Simulation summary

compound; space group; measured; theory; result
AlGa3N4; Cm, no. 8; -; r2SCAN meta-GGA; elastic modulus c46 -7.3 GPa
Bi6Ca4O13; Amm2, no. 38; -; r2SCAN meta-GGA; "elastic modulus c11 136 GPa; elastic modulus c12 36.2 GPa; elastic modulus c13 51.0 GPa; elastic modulus c22 88.4 GPa; elastic modulus c23 33.1 GPa; elastic modulus c33 131 GPa"
SnBiBS4; P2_1, no. 4; -; r2SCAN+rVV10 and r2SCAN; "elastic modulus c11 37.5 GPa; elastic modulus c12 3.7 GPa; elastic modulus c13 12.8 GPa; elastic modulus c22 105 GPa; elastic modulus c23 3.4 GPa; elastic modulus c33 41.8 GPa"
Zn4TeSe3; R3m, no. 160; -; r2SCAN+rVV10 and r2SCAN; "elastic modulus c11 108 GPa; elastic modulus c12 43.4 GPa; elastic modulus c13 37.2 GPa; elastic modulus c33 116 GPa; elastic modulus c44 24.5 GPa; elastic modulus c14 10.1 GPa"
VTaCu6Te8; P-4m2, no. 115; -; r2SCAN+rVV10 and r2SCAN; "elastic modulus c11 69.9 GPa; elastic modulus c12 20.8 GPa; elastic modulus c13 22.7 GPa; elastic modulus c33 67.7 GPa; elastic modulus c44 24.2 GPa; elastic modulus c66 22.3 GPa"
O2SnF5; C2, no. 5; -; r2SCAN+rVV10 and HSE06; "elastic modulus c44 4.7 GPa; elastic modulus c55 14.0 GPa; elastic modulus c66 10.8 GPa; elastic modulus c15 6.0 GPa; elastic modulus c25 -1.9 GPa; elastic modulus c35 5.9 GPa"
Hf3O3N2; Cmc2_1, no. 36; -; r2SCAN meta-GGA; "elastic modulus c44 96.3 GPa; elastic modulus c55 95.9 GPa; elastic modulus c66 39.4 GPa"
FeTiO3; Cc; -; r2SCAN+U and HSE06; "elastic modulus c11 329 GPa; elastic modulus c12 139 GPa; elastic modulus c13 128 GPa; elastic modulus c22 305 GPa; elastic modulus c23 114 GPa; elastic modulus c33 248 GPa"
MgSnN2; Pna21; -; r2SCAN meta-GGA; "elastic modulus c11 235 GPa; elastic modulus c12 100 GPa; elastic modulus c13 80.2 GPa; elastic modulus c22 221 GPa; elastic modulus c23 81.2 GPa; elastic modulus c33 220 GPa"
LaSiO3F; P-62c; -; r2SCAN meta-GGA; "elastic modulus c11 176 GPa; elastic modulus c12 94.4 GPa; elastic modulus c13 69.6 GPa; elastic modulus c33 205 GPa; elastic modulus c44 45.6 GPa"
MoWTe2Se2; P-6m2, no. 187; -; r2SCAN+rVV10 and r2SCAN; "elastic modulus c11 165 GPa; elastic modulus c12 36.5 GPa; elastic modulus c13 11.2 GPa; elastic modulus c33 46.4 GPa; elastic modulus c44 16.9 GPa"
NaZnSiO4H; P2_12_12_1, no. 19; -; r2SCAN meta-GGA; "elastic modulus c44 32.4 GPa; elastic modulus c55 35.7 GPa; elastic modulus c66 26.6 GPa"
SnFeAg2S4; I-42m, no. 121; -; r2SCAN and PBEsol+U; "elastic modulus c11 73.0 GPa; elastic modulus c12 56.4 GPa; elastic modulus c13 53.1 GPa; elastic modulus c33 80.4 GPa; elastic modulus c44 21.1 GPa; elastic modulus c66 30.3 GPa"
Hg2CuBS4; I-4, no. 82; -; r2SCAN meta-GGA; elastic modulus c16 -1.0 GPa
zinc-blende MnSe; F-43m, no. 216; -; r2SCAN and HSE06; "elastic modulus c11 64.7 GPa; elastic modulus c12 45.9 GPa; elastic modulus c44 20.5 GPa"
Ag2Al2TeS3; C2; -; r2SCAN meta-GGA; "elastic modulus c11 82.3 GPa; elastic modulus c12 49.6 GPa; elastic modulus c13 46.0 GPa; elastic modulus c22 75.7 GPa; elastic modulus c23 51.8 GPa; elastic modulus c33 90.3 GPa"
MnZrF6·5H2O; C2, no. 5; -; r2SCAN+U+rVV10 and HSE06; "elastic modulus c11 86.1 GPa; elastic modulus c12 26.0 GPa; elastic modulus c13 23.6 GPa; elastic modulus c22 115 GPa; elastic modulus c23 23.3 GPa; elastic modulus c33 52.6 GPa"
Bi4La2O9; C2, no. 5; -; r2SCAN meta-GGA; "elastic modulus c44 24.8 GPa; elastic modulus c55 36.8 GPa; elastic modulus c66 29.5 GPa; elastic modulus c15 -14.2 GPa; elastic modulus c25 -7.3 GPa; elastic modulus c35 -21.3 GPa"
ferroelectric Nb2Bi2SrO9; -; -; r2SCAN meta-GGA; "elastic modulus c44 41.3 GPa; elastic modulus c55 60.3 GPa; elastic modulus c66 57.8 GPa"
Ta2Co2AlSb; I-42d; -; r2SCAN meta-GGA; "elastic modulus c11 345 GPa; elastic modulus c12 106 GPa; elastic modulus c13 104 GPa; elastic modulus c33 338 GPa; elastic modulus c44 96.5 GPa; elastic modulus c66 97.5 GPa"
ZnCdTe2; Cm, no. 8; -; r2SCAN+rVV10 and r2SCAN; "elastic modulus c44 22.3 GPa; elastic modulus c55 19.2 GPa; elastic modulus c66 13.7 GPa; elastic modulus c15 2.2 GPa; elastic modulus c25 5.2 GPa; elastic modulus c35 -7.7 GPa"
ZnTl2I4; P2_1, no. 4; -; r2SCAN+rVV10 and r2SCAN; "elastic modulus c11 24.6 GPa; elastic modulus c12 10.3 GPa; elastic modulus c13 12.4 GPa; elastic modulus c22 24.5 GPa; elastic modulus c23 10.6 GPa; elastic modulus c33 23.6 GPa"
alpha-AlLiSiO4; R3, no. 146; -; r2SCAN meta-GGA; "elastic modulus c11 163 GPa; elastic modulus c12 76.8 GPa; elastic modulus c13 47.8 GPa; elastic modulus c33 221 GPa; elastic modulus c44 45.9 GPa; elastic modulus c14 0.3 GPa"
TlSmP2Se6; P21; -; r2SCAN+rVV10 and r2SCAN; elastic modulus c46 2.3 GPa
Fe2AsP3; Pm; -; r2SCAN meta-GGA; "elastic modulus c44 106 GPa; elastic modulus c55 196 GPa; elastic modulus c66 194 GPa; elastic modulus c15 -2.3 GPa; elastic modulus c25 -1.8 GPa; elastic modulus c35 -7.8 GPa"
InZnON; Pmc2_1, no. 26; -; r2SCAN meta-GGA; "elastic modulus c44 37.9 GPa; elastic modulus c55 42.9 GPa; elastic modulus c66 46.3 GPa"
GaAs; -; C11 118.8 GPa (zinc blende), C12 53.8 GPa (zincblende, 300 K, recommended value), C44 59.4 GPa (at room temperature, on a single crystal); r2SCAN meta-GGA; "elastic modulus c11 117 GPa; elastic modulus c12 50.3 GPa; elastic modulus c44 60.4 GPa"
ZrHfS6; Pm, no. 6; -; r2SCAN+rVV10 and r2SCAN; "elastic modulus c44 20.3 GPa; elastic modulus c55 11.3 GPa; elastic modulus c66 34.9 GPa; elastic modulus c15 -0.2 GPa; elastic modulus c25 0.7 GPa; elastic modulus c35 1.8 GPa"
β-HgI2O6; -; -; r2SCAN+rVV10 and r2SCAN; elastic modulus c46 1.0 GPa
Ni4Zr2HfSb4; I-42m, no. 121; -; r2SCAN meta-GGA; "elastic modulus c11 223 GPa; elastic modulus c12 68.9 GPa; elastic modulus c13 67.9 GPa; elastic modulus c33 216 GPa; elastic modulus c44 63.4 GPa; elastic modulus c66 70.0 GPa"
InAgTeSe; I2_12_12_1, no. 24; -; r2SCAN+rVV10 and r2SCAN; "elastic modulus c11 56.7 GPa; elastic modulus c12 43.3 GPa; elastic modulus c13 42.3 GPa; elastic modulus c22 61.2 GPa; elastic modulus c23 44.3 GPa; elastic modulus c33 57.1 GPa"
GaInZnTe4; I-4, no. 82; -; r2SCAN+rVV10 and r2SCAN; elastic modulus c16 0.8 GPa